formula; space group; case; method; result; observed
monoclinic CeTe2I2; C2/m, no. 12; -; HSE06 hybrid DFT; computed minimum direct energy gap 0.71 eV; -
Sr4Bi2O; I4mm; -; r2SCAN+rVV10, harmonic; "frequency of the lowest-lying optic mode at the Brillouin-zone centre (r²SCAN, imaginary taken as negative) 55 cm-1; r2SCAN maximum zone-center phonon frequency without the nonanalytic correction 287 cm-1; minimum r2SCAN phonon frequency at cell-doubling zone-boundary points (negative if imaginary) 28 cm-1; frequency of the most unstable phonon mode from r2SCAN (negative, or 0 if all modes are stable) 0 cm-1; highest r2SCAN phonon frequency 384 cm-1; mean vibrational frequency from the r²SCAN functional 121 cm-1"; -
rhombohedral SrCu9Al4(02-21); R3c, no. 161; -; r2SCAN meta-GGA; surface energy 1.43 J m-2; -
zinc blende MgSe; -; -; r2SCAN+rVV10; computed energy band gap 3.31 eV; band gap = 4.05 eV (zinc blende, 300 K)
tetragonal MgBe2F6; I4/mmm, no. 139; pH: 7; a Pourbaix diagram (r2SCAN, with tabulated energies of ions and oxides); "ΔG_pbx (pH 7, 1.23 V) 0.31 eV/atom; fraction of atoms, not counting oxygen and hydrogen, that pass into solution or the gas phase at pH 7 and a potential of 1.23 V 78 %; Pilling–Bedworth ratio for the O-containing solids formed at pH 7 and 1.23 V 0.1"; -
BPSeS2; P-1; -; HSE06 hybrid DFT; computed energy band gap 3.46 eV; -
hexagonal ordered Hf0.5Zr0.5As; P-6m2, no. 187; -; r2SCAN meta-GGA; "volumetric mass density 8.65 g/cc; signed distance to the hull of all other phases (positive above) 0 meV per atom; E_coh 5.69 eV/atom; DOS(E_F) 0.31 per eV per atom"; -
hexagonal ScMo2N4; P6_3/mmc, no. 194; -; r2SCAN meta-GGA; net spin moment 0.00 μB per atom; -
Mg3Te2Se; Cmc21; -; r2SCAN+rVV10; computed energy band gap 3.10 eV; -
SnGe3(SeO3)8; R-3; -; r2SCAN+rVV10; "modulus of rigidity (G) 40 GPa; elastic modulus 99 GPa"; -
Bi2ZnTiMoO9; Cm; -; r2SCAN+rVV10; "modulus of rigidity (G) 45 GPa; elastic modulus 117 GPa"; -
BaBr2F8; I-4; (112) surface; r2SCAN meta-GGA; surface energy 0.26 J m-2; -
cubic BaIr4Sb12(301); Im-3, no. 204; -; r2SCAN meta-GGA; surface energy 0.77 J m-2; -
monoclinic LaB3O6; C2/c, no. 15; -; r2SCAN meta-GGA; bulk elastic modulus 128 GPa; -
monoclinic MgGaGeN3; Cm, no. 8; -; r2SCAN meta-GGA; "volumetric mass density 4.97 g/cc; signed distance to the hull of all other phases (positive above) 48 meV per atom; E_coh 4.46 eV/atom"; -
Chevrel-phase ThMo6S8; -; neutral vacant sulfur site; r2SCAN meta-GGA; total magnetic moment difference (cell with one vacancy minus perfect cell) 0.00 μ_B; -
tetragonal Ba3TiO5; P4/ncc, no. 130; potassium atom occupying a barium lattice site; the study of a defect (r2SCAN, against HSE06's band edges, with one trapped carrier's self-interaction removed); mid-gap defect formation energy in the most favourable chemical-potential limit -0.78 eV; -
monoclinic AgCuSiSe3; Cc, no. 9; hydrogen interstitial; the study of a defect (r2SCAN+rVV10, against HSE06's band edges); mid-gap defect formation energy in the most favourable chemical-potential limit 1.35 eV; -
PdSeS; P21/c; -; HSE06 with spin-orbit coupling; computed energy band gap 0.83 eV; PdSeS (PdS2 type): band gap = 0.65 eV
tetragonal Ra4RuO6; I4/mmm, no. 139; -; r2SCAN meta-GGA; bulk elastic modulus 84 GPa; -
CeTi14Sn4TcO40; P-1; -; r2SCAN meta-GGA; "maximum on-site magnetic moment 1.73 μ_B; saturation magnetization 0.00 T; energy of the lowest non-ferromagnetic order relative to the ferromagnetic state -3 meV per magnetic atom"; -
monoclinic Ag8Ru8O27(011); Pm, no. 6; -; r2SCAN meta-GGA; surface energy 0.65 J m-2; -
trigonal Sb4Te3Se6; P-3m1, no. 164; -; HSE06 hybrid DFT; "computed minimum direct energy gap 0.56 eV; computed electronic band gap E_g with SOC included 0.32 eV"; -
alpha-Dy2S3; -; -; r2SCAN meta-GGA; r2SCAN-calculated ε_inf 7.24; Dy2S3 (γ, Th3P4-defect structure, I-43d): electronic permittivity = 7.8